{"formula": "Sr2ZnAl", "sg": "R3m", "xc": "r²SCAN, from the optical spectrum", "plasma energy of the free electrons [eV]": 3.46}
{"formula": "TlAsF₆", "sg": "R-3, no. 148", "xc": "r²SCAN+rVV10", "volume [Å³/atom]": 14.5}
{"formula": "LaY₅Cu₄", "sg": "P4/m, no. 83", "xc": "DFT (r2SCAN)", "density [g/cm³]": 5.78, "energy above competing phases [meV/atom]": 72, "cohesive energy [eV/atom]": 4.13, "states at Fermi level [per eV per atom]": 1.07}
{"formula": "CdSn₂Sb₂ (0001) surface", "sg": "R-3m, no. 166", "xc": "r²SCAN+rVV10", "work function [eV]": 4.92}
{"formula": "Li₃MgAu₂", "sg": "P-3m1, no. 164", "xc": "DFT (r2SCAN)", "volume [Å³/atom]": 16.1}
{"formula": "HoMn2", "sg": "P63/mmc", "case": "(10-12) surface", "xc": "DFT (r2SCAN)", "surface energy [J/m2]": 1.45}
{"formula": "Zn₅TeSe₄", "sg": "I-4m2, no. 119", "xc": "hybrid DFT (HSE06)", "calculated least direct gap [eV]": 1.99, "density [g/cm³]": 5.26, "energy above competing phases [meV/atom]": 14}
{"formula": "ZnAlSbTe", "sg": "R3m, no. 160", "xc": "HSEsol", "magnetic moment [μB/atom]": 0.00}
{"formula": "skutterudite CoAs₃", "sg": "Im-3, no. 204", "xc": "DFT (r2SCAN)", "formation energy [eV/atom]": -0.28}
{"formula": "LiInSi₂O₆", "sg": "C2/c, no. 15", "xc": "HSE06, of the electrons alone, at long wavelengths", "birefringence": 0.022, "refractive index": 1.678}
{"formula": "tetradymite-type Bi2Te2Se", "sg": "R-3m", "xc": "r²SCAN+D4", "bulk modulus [GPa]": 27, "experiment": "Bi2Te2Se (alloy, R-3m): bulk modulus = 38.3 GPa (synchrotron powder diffraction)"}
{"formula": "Zn4Te3S", "sg": "P-43m", "case": "(211) surface", "xc": "DFT (r2SCAN)", "surface energy [J/m2]": 0.47}
{"formula": "SrMg₂As₂ (0001) surface", "sg": "P-3m1, no. 164", "xc": "r²SCAN+rVV10", "surface energy [J/m2]": 0.82}
{"formula": "RhHgTl₃", "sg": "C2/m, no. 12", "xc": "PBEsol with the coupling to phonons", "Sommerfeld coefficient γ [mJ/(mol K²)]": 8.32}
{"formula": "Ta₂Cr₂C₃ (001) surface", "sg": "C2/m, no. 12", "case": "non-spin-polarized", "xc": "DFT (PBEsol)", "surface energy [J/m2]": 2.60}
{"formula": "YPt4", "sg": "Imma", "case": "gap: HSE06, wavelength: 193, period: 100, width: 30, height: 150", "xc": "PBEsol, with independent particles", "film's refractive index n at 193 nm": 1.52, "film's extinction coefficient k at 193 nm": 2.14}